Simulation summary

1. Au2K2GeSe4, (010) film, roughly 10 angstroms thick, using the ordered phase's crystallographic axes: DFT (PBE) electron affinity 3.64 eV
2. HfTi2VO8 (space group Pm): r2SCAN meta-GGA lattice constant a 4.616 Å, lattice constant b 3.043 Å, lattice constant c 9.239 Å
3. TaTiSi4 (space group F222), Mo incorporated on the Ti sublattice, 1 out of 6: DFT (PBE) lattice constant a 4.790 Å, lattice constant b 8.342 Å, lattice constant c 8.640 Å, mean distance from the doped site to its 14 nearest neighbours 2.857 Å, change in volume per atom -0.310 %
4. HgPtMgSi (space group P63mc), Ag incorporated on the Hg sublattice, 1 out of 8: r2SCAN meta-GGA density of states within about 0.4 eV of the Fermi level 0.312 states/eV per atom
5. InScYN3 (space group C2/m), Ge incorporated on the In sublattice, with 25% germanium: r2SCAN meta-GGA lattice constant a 11.18 Å, lattice constant b 3.357 Å, lattice constant c 9.062 Å, mean distance from the doped site to its 6 nearest neighbours 2.289 Å, change in volume per atom -0.604 %
6. zinc metasilicate (ZnSiO3) (space group P-1): HSE06@PBE theoretical widest gap near the Fermi level 5.110 eV, theoretical gap between filled and empty levels 5.110 eV
7. BiSi15 (space group P-1), close dopant pair: r2SCAN meta-GGA interaction energy of the pair (negative for attraction) 0.042 eV
8. VTaMgO6 (space group Amm2): MACE-MPA-0+D3(BJ) (machine-learned potential) transverse speed of sound in a polycrystal 2.144 km/s, elastic Debye temperature 284.1 K
9. SiSn(001) surface (space group Pmma), film thickness: 12.1 Å, termination: H: DFT (PBEsol) electron affinity 4.11 eV
10. rock-salt CsF (space group Fm-3m), (110) surface, 12.6 Å film: DFT (PBE) (remark: doubtful: it includes the strain energy of another functional's geometry) surface energy 0.22 J/m2
11. Mo5Ge3 (space group I4/mcm), In incorporated on the Ge sublattice (next to 2 Ge and 8 Mo), with 16.7% indium: r2SCAN meta-GGA density of states within about 0.4 eV of the Fermi level 0.561 states/eV per atom
12. Ge3Si3N8 (space group R3), neutral vacancy on the N sublattice (next to 1 Ge and 2 Si), 28-atom cell, μ_i = μ_i(pure element): DFT-LDA formation energy 4.53 eV
13. FeB-type TiSi (space group Pnma), (100) surface, 9.7 Å film: rVV10 (remark: doubtful: it includes the strain energy of another functional's geometry) surface energy 2.53 J/m2
14. ZnMgO2(100) surface (space group Pmmn), slab thickness = 7.6 Å: revTPSS (remark: doubtful: it includes the strain energy of another functional's geometry) surface energy 2.00 J/m2
15. Sn2ZnPt (space group P-3m1): DFT (PBE) density of states within about 0.2 eV of the Fermi level 0.413 states/eV per atom, mean Fermi velocity 8.686 10⁵ m/s, shear modulus (Hill average) 21.06 GPa, Young's modulus (Hill average) 57.51 GPa, elastic constant C11 91.64 GPa, elastic constant C12 67.48 GPa
16. SnSi4C3Ge2 (space group R3m), Sb incorporated on the Ge sublattice (site 1 of 2), 1 out of 8: DFT (PBE) lattice constant a 3.515 Å, lattice constant c 44.64 Å, mean distance from the doped site to its 4 nearest neighbours 2.500 Å, change in volume per atom 1.121 %
17. NiCo2Si6 (space group P-3m1), neutral vacancy on the Co sublattice, 36-atom cell, μ_i = μ_i(pure element): SevenNet-l3i5 (machine-learned potential) formation energy 1.90 eV
18. Ti2SeS (space group Imm2): PET-OMAD-S (machine-learned potential) formation energy -1.43 eV/atom
19. SnSrP, (001) film, roughly 9 angstroms thick, using the ordered phase's crystallographic axes: DFT (PBEsol) density of states within about 0.2 eV of the Fermi level 0.478 states/eV per atom
20. CdI2-type magnesium iodide, sheet, 1 layer thick: PBE+D3(BJ) electron affinity 2.71 eV
21. Bi4Se3Te3 (space group P2/m), sheet, thickness of 2 layers: DFT-LDA cleavage energy 0.33 J/m2
22. Cd2V2O7 (space group C2/m): PET-OMat-S (machine-learned potential) volume 14.9 Å³/atom; vs experimental value: Cd2V2O7 (P-1): volume 12.79 Å³/atom (296 K, diffraction)
23. Sb4As3Br3 (space group C2/m), sheet, 1 layer thick: DFT-LDA density of states within about 0.2 eV of the Fermi level 0.110 states/eV per atom
24. AgAu5(100) surface (space group C2/m), slab thickness = 21.5 Å: WC density of states within about 0.2 eV of the Fermi level 0.310 states/eV per atom
25. sinoite (disilicon dinitride oxide): DFT (PBE) volume 12.2 Å³/atom; vs experimental value: volume 11.81 Å³/atom (diffraction)
26. Ga3P2As(11-20) surface (space group P3m1), slab thickness = 3.9 Å: DFT (PBE) mean distance to the nearest neighbour 2.335 Å, distance between the film's outermost nuclei 2.654 Å, shortest distance between two atoms 2.307 Å
27. MoTiN2 (space group P3m1), neutral vacancy on the Mo sublattice (site 1 of 2), 32-atom supercell: WC density of states within about 0.4 eV of the Fermi level 0.472 states/eV per atom, net spin moment of the cell 0.001 μB, largest spin moment on one atom 0.000 μB
28. Zr2HfN3(010) surface (space group Immm), slab thickness = 4.5 Å: SevenNet-l3i5 (machine-learned potential) surface energy 1.27 J/m2
29. BiIn2Ag3O6 (space group C2/m): PBE+D3 formation energy -1.05 eV/atom
30. Hf4Te7S, sheet: DFT (PBEsol) theoretical band gap 0.00 eV
31. AlBN2, sheet: r2SCAN meta-GGA ionization energy 5.53 eV
32. Mo2S3Te (space group P3m1), Se incorporated on the Te sublattice, 1 out of 4: PBE0@PBE theoretical widest gap near the Fermi level 1.486 eV, theoretical gap between filled and empty levels 1.486 eV